Simulation summary

When In2NSb [P-4m2] is calculated with DFT-PBEsol, the volume is 23.7 A^3/atom.
When VTaHfC3 [P3m1] is calculated with PET-OMat-S (machine-learned potential), the volume is 10.9 A^3/atom.
When Ta2Ru3Al3 [Pmmm] is calculated with PBE+rVV10L, the volume is 15.1 A^3/atom.
We ran DFT-PBE on Li2NiCo3O8 [R3m] and found that its volume is 9.4 A^3/atom.
We ran SCAN on SnO (tin monoxide) [F-43m] and found that its volume is 19.9 A^3/atom. When SnO (P4/nmm) is measured, the volume is 17.48 Å³/atom (diffraction).
We ran PET-OMAD-S (machine-learned potential) on Y4Pd4AlBi [P4/m] and found that its volume is 21.3 A^3/atom.
When ordered ZnS0.25Se0.25Te0.5 [Pm] (at 0.5 GPa) is calculated with DFT-PBE, the volume is 25.3 A^3/atom.
We ran DFT-PBE on Li2SbNbO6 [R-3] and found that its volume is 11.0 A^3/atom.
When WHfCN [R3m] is calculated with MACE-MPA-0 (machine-learned potential), the volume is 11.1 A^3/atom.
When Na2TiCl6 (sodium hexachlorotitanate) [Fm-3m] is calculated with DFT-PBE, the volume is 25.4 A^3/atom.
We ran PW91 on diamond-cubic germanium and found that its volume is 24.1 A^3/atom. In the lab, Ge (Fd-3m) shows a volume of 22.64 Å³/atom (298 K, diffraction).
When ordered Cd0.25Hg0.25Zn0.5S [Cm] is calculated with DFT-PBE, the volume is 23.2 A^3/atom.
We ran PET-OMat-S (machine-learned potential) on Ti4HCl [P2/m] and found that its volume is 14.3 A^3/atom.
When alpha-quartz germanium dioxide [P3_221] is calculated with WC, the volume is 13.3 A^3/atom. In the lab, it shows a volume of 13.54 Å³/atom (298 K, diffraction).
When CoNiCu [Imm2] (+1.5% biaxial strain in the (100) plane) is calculated with DFT-PBEsol, the volume is 10.9 A^3/atom.
We ran DFT-PBEsol on ordered PbSe0.5Te0.5 [P3m1] and found that its volume is 38.5 A^3/atom.